DFT results

formula & space group & case & method & remark & result & experiment \\
\hline
K₂SeSO₈ & P1 & - & BEEF-vdW & - & enthalpy of formation -1.3 eV/atom & - \\
wurtz-stannite Ag₂CdSiS₄ & - & (010) plane strained biaxially by +0.8% & HSE06 & without LO-TO splitting & highest-frequency Γ mode without LO–TO splitting 525 cm-1 & - \\
potassium thallium iodide KTlI₂ & R3m & - & PET-OMat-S (machine-learned potential) & - & enthalpy of formation -1.2 eV/atom & - \\
Cd₂Ge₂As₃P & C2 & - & PBEsol & - & v_t (polycrystal) 2.387 km s⁻¹; elastic Debye temperature θ_D 274.1 K & - \\
Ca-Mg-Cu compound Ca₃MgCu₂ & P4/mmm & (100) plane strained biaxially by -1% & r²SCAN & - & electronic DOS in a window of about ±0.2 eV centered on the Fermi energy 0.785 states/eV per atom & - \\
WNb2C3 & Amm2 & on the lattice of WMo2C3 & r²SCAN & - & mean NN distance 2.182 Å; average Nb-site bond length (6 nearest neighbors) 2.210 Å & - \\
GaAl₄PAs₄ & Imm2 & at 6 gigapascals & PBEsol & without LO-TO splitting & highest-frequency Γ mode without LO–TO splitting 464 cm-1 & - \\
Ba3SrGa4Si4 & P-6m2 & -2.25% uniaxial strain along [0001] & PBEsol & - & cell length c 4.835 Å; density 4.961 g/cm3; mean NN distance 2.763 Å; average transverse strain 0.410 % & - \\
scheelite CaWO₄ & - & - & r²SCAN & - & V/N 13 Å³/atom & volume = 13.04 Å³/atom (298 K, diffraction) \\
TiPtS2Se2 & P3m1 & -3% uniaxial strain along [1-100] & r²SCAN+D3(BJ) & - & wavenumber of the lowest-lying optical phonon at the Brillouin zone centre (negative if imaginary) 28.27 cm-1 & - \\
Ag-In compound AgIn & Pmma & - & PBEsol & - & room-temperature resistivity 12 μΩ·cm & - \\
Lu-Pb compound LuPb & Cmcm & using the ScPb cell parameters & HSE06 & - & electronic DOS in a window of about ±0.2 eV centered on the Fermi energy 0.375 states/eV per atom; average v_F 6.645 10⁵ m/s & - \\
D019 WCo3 & P63/mmc & -1.5% biaxial strain in the (10-10) plane & BEEF-vdW & - & magnetic moment 0.2 Bohr magnetons per atom & - \\
GeTe & Cmcm & - & rev-vdW-DF2 & - & electronic DOS in a window of about ±0.2 eV centered on the Fermi energy 0.260 states/eV per atom; average v_F 4.796 10⁵ m/s & - \\
lithium gallium sulfide LiGaS₂ & I4̄2d & - & HSE06 & - & lattice parameter along the a axis 5.574 Å; cell length c 10.32 Å; density 2.917 g/cm3; mean NN distance 2.322 Å; average distance from S to its 4 nearest neighbors 2.357 Å & LiGaS2 (Pna21): density = 2.94 g/cm³ (calculated X-ray density) \\
Rh-Sn compound Rh₃Sn & Pm3̄m & - & WC & - & wavenumber of the lowest-lying optical phonon at the Brillouin zone centre (negative if imaginary) 123.1 cm-1 & - \\
Li-Nb-Pt-Zn compound LiNbPtZn & F4̄3m & - & PBEsol & - & wavenumber of the lowest-lying optical phonon at the Brillouin zone centre (negative if imaginary) 178.4 cm-1; Δn (n_e − n_o) 0.000 & - \\
YLuCo2 & Pm & - & MS-B86bl & doubtful: it includes the strain energy of another functional's geometry & ΔH_mix relative to YCo (Cmcm) and LuCo (Cmcm) 2.709 meV atom⁻¹ & - \\
Cu2SnGeO6 & Pmm2 & - & r²SCAN & not the ground state & max. atomic spin moment m_s 0.703 Bohr magnetons & - \\
CdZn₃S₃Te & P3m1 & uniaxial [11̄00] strain of -0.75% & DD-r²SCANH & - & computed energy gap 1.5 eV & - \\
Sr₄Mg₂Sb₃As & Cm & - & PBEsol & doubtful & average high-frequency dielectric constant 9.817; n_∞ (orientational average) 3.133 & - \\
La-Pt-Al compound La₂PtAl₃ & R3̄m & at 0.5 gigapascals & HSE06 & - & wavenumber of the lowest-lying optical phonon at the Brillouin zone centre (negative if imaginary) 82.11 cm-1 & - \\
strontium lanthanum oxide Sr₃LaO₄ & C2/m & - & PBEsol & - & electronic DOS in a window of about ±0.4 eV centered on the Fermi energy 0.217 states/eV per atom; G_Hill 60.14 GPa; modulus of elasticity (Hill average) 151.1 GPa; highest Γ-point phonon frequency of the simulation cell 375.9 cm-1; Poisson's ratio (Hill) 0.256; longitudinal wave velocity of the polycrystalline aggregate 5.625 km s⁻¹ & - \\
BaSr₂Pb₃Se₄S₂ & C2 & - & PBEsol & - & longitudinal wave velocity of the polycrystalline aggregate 3.712 km s⁻¹; v_t (polycrystal) 2.081 km s⁻¹; elastic Debye temperature θ_D 224.2 K & - \\
sodium actinium scandium selenide Na₂AcScSe₄ & P2/m & - & r²SCAN & - & enthalpy of formation -1.9 eV/atom & - \\
SrHfP₂O₈ & P3̄ & - & HSE06 & - & V/N 14 Å³/atom & - \\
Ca₂SSe & R3m & - & WC & - & V/N 24 Å³/atom & - \\
TiSnS4 & P3m1 & - & PET-OMat-S+D3(BJ) (machine-learned potential) & - & V/N 21 Å³/atom & - \\
niobium nickel germanide NbNiGe & P4/nmm & - & PBEsol & - & enthalpy of formation -0.5 eV/atom & - \\
InPSSe₃ & P1 & - & PBEsol & - & effective mass of electrons 0.93 mₑ & - \\
SnSeS₄ & P2/m & at 4 gigapascals & r²SCAN+rVV10 & - & computed minimum direct energy gap 1.637 eV & - \\
Sc₂AsS & P6₃/mmc & - & PBEsol & - & compression modulus 98 GPa & - \\